Calculated properties

Al4P3Sb (space group R3m), S substituting for P (site 1 of 3), 1 in 12 / hybrid DFT (HSE06) / largest local magnetic moment (spin contribution): 0.037 μB
β-CsCl, neutral missing chlorine atom (v_Cl), periodic cell with 32 atoms / DFT-PBEsol / largest local magnetic moment (spin contribution): 0.012 μB
ScFeCl6, sheet / PBE+U / largest local magnetic moment (spin contribution): 4.116 μB
ordered Ge0.5Si0.5CrTe3 (space group R3), sheet, 2-layer slab / DFT (r2SCAN) / largest local magnetic moment (spin contribution): 3.001 μB
EuTe (space group Fm-3m), (001) surface, 6.4 Å film / revPBE / largest local magnetic moment (spin contribution): 7.053 μB
CsRbKCrF6 (space group F-43m) / hybrid DFT (HSE06) / largest local magnetic moment (spin contribution): 2.857 μB
KBr (space group R-3m), tellurium substituting for bromine (Te_Br), (111)-oriented, in-plane biaxial strain of -2.4%, 1 of 16 sites doped / DFT-PBE (remark: doubtful) / largest local magnetic moment (spin contribution): 0.340 μB
KTiPBr (space group R3m), (11-20)-oriented surface, thickness t = 7.5 Å / DFT-PBEsol (remark: doubtful: the cells may differ in a second way, such as a distortion that only some of them made, so their differences needn't come from the stated change) / largest local magnetic moment (spin contribution): 0.000 μB
ordered Hf0.5Ti0.5O2 (space group C2/m), neutral missing hafnium atom (v_Hf), periodic cell with 36 atoms / DFT-PBE / largest local magnetic moment (spin contribution): 0.366 μB
CuAlSi2N4 (space group I-4), Zn substituting for Al, 1 in 4 / DFT-PBE / largest local magnetic moment (spin contribution): 0.158 μB
Li2MnFeAs2O8 (space group Pmc21) / hybrid DFT (HSE06) (remark: not the ground state) / largest local magnetic moment (spin contribution): 4.610 μB
CoCO3 (space group R-3c) / PBEsol+U (remark: not the ground state) / largest local magnetic moment (spin contribution): 2.722 μB
BeFeNiSi, (110) film, t ≈ 8 Å, outermost Be atoms replaced with Ga / DFT-PBE (remark: doubtful) / largest local magnetic moment (spin contribution): 0.441 μB
rutile CoF2 / DFT-PBE / largest local magnetic moment (spin contribution): 2.590 μB [measured: ordered moment = 2.57 μB (for Co, at a low temperature)]
rutile MnF2 (space group P42/mnm) / revPBE / largest local magnetic moment (spin contribution): 4.455 μB [measured: ordered moment = 5 μB (rutile, for Mn)]
AgCrTe2 (space group P-3m1), (11-20) surface, 8.3 Å film / hybrid DFT (HSE06) / largest local magnetic moment (spin contribution): 3.643 μB